Simulation summary

CoPd [No. 166], ε_[0001] = +0.75%, uniaxial by PBE -> density of states within about 0.2 eV of the Fermi level 1.167 states/eV per atom, mean Fermi velocity 3.396 10⁵ m/s, spin polarisation near the Fermi level -75.22 %, largest spin moment on one atom 1.927 μB, energy relative to the unstrained cell 0.646 meV/atom, uniaxial stress, positive in tension 2.115 GPa; vs observed: unstrained CoPd (alloy, Fm-3m): ordered moment = 2 μB (for Co, neutron diffuse scattering)
Co3Fe3S8 [No. 166], (0001)-plane biaxial strain: +3% by PBE (remark: doubtful) -> net magnetic moment 0.25 μB/atom
Hf3MoN6Ti2 [No. 6] by revTPSS -> density of states within about 0.4 eV of the Fermi level 0.370 states/eV per atom
alpha-O3Rh2 by PBEsol -> mean electron effective mass 2.62 m_e
MgSi8Ti11 [No. 83] by PBEsol (remark: doubtful: it includes the strain energy of another functional's geometry) -> formation energy -0.77 eV/atom
zincblende CGe by PET-MAD-S 1.6+D3(BJ) (machine-learned potential) -> volume 11.8 Å³/atom
GeO3Ti [No. 38] by r2SCAN -> lattice constant a 3.769 Å, lattice constant b 5.537 Å, lattice constant c 5.831 Å, density 4.598 g/cm³, mean distance to the nearest neighbour 1.846 Å
ordered Sn0.5Si0.5O2 [No. 5], +3% (100) biaxial strain, out-of-plane dimension fixed by PBE -> calculated band gap 2.73 eV
Hg2SSe [P-4m2], on the lattice of Cd2SSe by AM05 -> bulk modulus 60 GPa
LiNiZn2 [Fm-3m] by MACE-MPA-0 (machine-learned potential) -> formation energy -0.25 eV/atom
Ba2FeVO6 [Pmm2] by PBEsol -> formation energy -2.45 eV/atom
PtRu3 [No. 25] by PBE -> density of states within about 0.2 eV of the Fermi level 1.151 states/eV per atom, mean Fermi velocity 3.647 10⁵ m/s
Ca2OSe6Sn, 2D slab by HSE06@PBE (remark: doubtful) -> ionization energy 6.68 eV
rocksalt AsLa [No. 225] by PBE (remark: without LO-TO splitting) -> highest zone-center phonon frequency 121 cm-1
C5GeSi4Sn2 [No. 6], ε_[100] = -1.2%, uniaxial by PET-OMAD-S (machine-learned potential) -> volume 13.2 Å³/atom
AlAs2In2N [No. 156] by r2SCAN -> density of states within about 0.2 eV of the Fermi level 0.109 states/eV per atom